Simulation summary

At the GGA-PBEsol level, rhombohedral CoRu$_2$Pd$_3$ (R32) shows a cell volume per atom of 13.5 A^3/atom.
According to PET-OMat-S (machine-learned potential), tetragonal EuSrTi$_2$O$_6$ (I-42m) (at 2 GPa) has a cell volume per atom of 12.0 A^3/atom.
At the SevenNet-l3i5+D3(BJ) (machine-learned potential) level, rhombohedral PbAl$_2$ZrO$_6$ (R32) shows a cell volume per atom of 10.5 A^3/atom.
Experimentally, Sc3InN (Pm-3m) at ambient pressure has a volume of 17.60 Å³/atom (diffraction). According to r²SCAN-L, antiperovskite Sc$_3$InN (Pm-3m) (at 6 GPa) has a cell volume per atom of 16.8 A^3/atom.
According to r2SCAN meta-GGA, cubic TaMoNiAl (F-43m) (+0.75% uniaxial strain along [001]) has a cell volume per atom of 14.7 A^3/atom.
According to HSEsol, trigonal CaBeNH (P3m1) has a cell volume per atom of 10.0 A^3/atom.
At the r2SCAN meta-GGA level, Ta2WMoN4 (P3m1) (at 8 GPa) shows a cell volume per atom of 10.2 A^3/atom.
At the MACE-MPA-0+D3(BJ) (machine-learned potential) level, monoclinic BeCuGaSe$_3$ (Cc) shows a cell volume per atom of 20.0 A^3/atom.
At the r²SCAN+D3(BJ)+SOC level, monoclinic C$_2$H$_6$Se$_6$ (P2$_1$/c) shows a cell volume per atom of 18.6 A^3/atom.
At the vdW-DF2 level, ZnTiF6 (Fm-3m) (at 8 GPa) shows a cell volume per atom of 14.4 A^3/atom.
At the r²SCAN+D3(BJ) level, triclinic C$_{16}$H$_4$I$_4$N$_4$ (P-1) (at 1.5 GPa) shows a cell volume per atom of 13.8 A^3/atom.
At the r2SCAN meta-GGA level, HfTi3O8 (Immm) (-0.8% uniaxial strain along [100]) shows a cell volume per atom of 10.9 A^3/atom.